Simulation summary

α-LiBi by DFT (PBE) -> ρ0λ within the basal plane 8.651 10⁻¹⁶ Ω m², ρ × λ parallel to the c axis 15.54 10⁻¹⁶ Ω m²
39R-SiC (No. 160), uniaxial strain ε = +1.5% along [0001] by GFN1-xTB (tight binding) -> mh* (harmonic average over directions) 1.078 mₑ; vs experiment: unstrained SiC (alpha, wurtzite, P63mc): hole mass 1 m_e (300 K)
hexagonal-diamond Ge (No. 194) by Tersoff (force field) -> V/N 22.6 Å^3/atom; vs experiment: Ge (Fd-3m): volume 22.63 Å³/atom (diffraction)
Cd3Hg3SeTe5 (Cm) by PET-OMat-S (machine-learned potential) -> softest optical mode frequency at q = 0 (negative if unstable) 20.03 cm⁻¹
ZrS (No. 129), +2% isotropic strain within the (100) plane by DFT (r2SCAN) -> DOS near EF (about ±0.2 eV) 0.622 states/eV per atom, mean carrier speed at the Fermi energy 4.843 10⁵ m/s, E_strain 5.403 meV atom⁻¹, mean in-plane stress (negative in compression) 2.393 GPa
TaNbO₅ (No. 6) by DFT (PBE) -> calculated min. direct gap 2.519 eV
ordered AlP₀.₂₅Sb₀.₂₅As₀.₅ (No. 82), +2.4% isotropic strain within the (001) plane by DFT (PBEsol) (remark: doubtful) -> average ε∞ 10.29, n_avg (long-wavelength limit, mean over directions) 3.207
CuAl2-type Zr₂Fe, uniaxial strain ε = +1.5% along [100] by DFT (r2SCAN) -> DOS near EF (about ±0.2 eV) 0.884 states/eV per atom, E_strain 0.965 meV atom⁻¹, uniaxial tensile stress (negative in compression) 1.042 GPa
BeCd₄Zn₃S₈ (No. 6) by DFT-LDA -> mh* (harmonic average over directions) 0.442 mₑ
Fe₃Ag₃Sb₂ (No. 99) by MACE-MPA-0 (machine-learned potential) -> ΔHf 0.14 eV per atom
NiAl (No. 12), -2% isotropic strain within the (010) plane by LDA (VWN) -> DOS near EF (about ±0.2 eV) 0.496 states/eV per atom
YCoGa5 (P4/mmm), at 3 GPa by DFT (r2SCAN) -> DOS near EF (about ±0.2 eV) 0.241 states/eV per atom